When Cu3TeSe [Pmm2] (3 + 3 superlattice) is calculated with PET-OMat-S (machine-learned potential), the formation enthalpy is -0.1 eV per atom.
We ran PBEsol on CsCl-type cesium bromide [Pm-3m, no. 221] and found that its computed VBM–CBM gap is 4.4 eV. Experimentally, it has a band gap of 7.3 eV.
We ran PBEsol on orthorhombic iron monoboride [Pnma, no. 62] and found that its cell parameter a is 5.318 angstrom, its cell parameter along the b axis is 2.939 angstrom, its c is 3.958 angstrom, its ρ_calc is 7.156 g/cm^3, its mean distance to the closest neighbouring atom is 1.955 angstrom and its mean separation ⟨d⟩ between iron and its 7 closest neighbors is 2.120 angstrom. In experiments on it, a = 5.493 Å (polycrystal, XRD, on the paper's own axes) and the density is 6.7 g/cm³ (orthorhombic).
When an isolated sheet of tungsten disulfide (bilayer, 180° twist, S on top of S) is calculated with LDA, the computed VBM–CBM gap is 1.7 eV.
When hexagonal GaInO3 [P63/mmc] is calculated with HSEsol, the computed VBM–CBM gap is 3.1 eV. When GaInO3 (β-Ga2O3 type, C2/m) is measured, the band gap is 3.3 eV (approximate).
We ran LDA on CuPt-ordered InAlP2 [R3m] and found that its computed VBM–CBM gap is 1.3 eV. In the lab, Al0.5In0.5P (alloy, F-43m) shows a smallest direct gap of 2.69 eV (film, 5 K).
When TaVNbCN2 [Amm2] (1 + 1 superlattice) is calculated with PET-MAD-S 1.6 (machine-learned potential), the bulk modulus is 259 GPa.
We ran LDA on orthorhombic titanium monoselenide [Pnma, no. 62] (remark: doubtful: the average over energy may be far from the value at the Fermi level itself, and can even change the other way) and found that its DOS within ~0.4 eV of EF is 0.616 states/eV per atom.
When an isolated sheet of BiSbSe3 is calculated with rev-vdW-DF2, the conduction band minimum below the vacuum level is 5.2 eV.
We ran optB86b-vdW on an isolated sheet of SnSTe (bilayer, parallel stacking, Te over Te) (remark: doubtful) and found that its work function is 5.7 eV.
We ran PBE+D3(BJ) on trigonal Li2CuHgSb2 [P3m1, no. 156] ((3+3) SL) and found that its DOS within ~0.4 eV of EF is 0.298 states/eV per atom.
When MnFe2Co [Pmmm] is calculated with PBE, the DOS within ~0.4 eV of EF is 0.986 states/eV per atom, the degree of spin polarisation around EF is 40.01 % and the largest local spin magnetic moment μ_spin is 2.581 μB.
We ran PBE on stannite copper manganese tin sulfide [I-42m, no. 121] and found that its cell parameter a is 5.513 angstrom, its c is 10.89 angstrom, its ρ_calc is 4.305 g/cm^3, its mean distance to the closest neighbouring atom is 2.350 angstrom and its mean separation ⟨d⟩ between sulfur and its 4 closest neighbors is 2.379 angstrom. When it is measured, a = 5.52 Å (tetragonal) and the density is 4.38 g/cm³ (tetragonal).
When monoclinic SnGe3TeSe2S [Pm, no. 6] ((1+1) SL) is calculated with LDA (remark: doubtful: it includes the strain energy of another functional's geometry), the formation enthalpy is -0.2 eV per atom.
When monoclinic PbSiSnGe [Pm, no. 6] ((1+1) SL) is calculated with PBEsol, the mean separation ⟨d⟩ between germanium and its 4 closest neighbors is 2.605 angstrom and the mean separation ⟨d⟩ between tin and its 4 closest neighbors is 2.735 angstrom.
When orthorhombic In2AlGaN2As2 [Pmm2, no. 25] ((2+2) SL) is calculated with PET-OMat-S (machine-learned potential), the mean atomic volume is 19 Å^3/atom.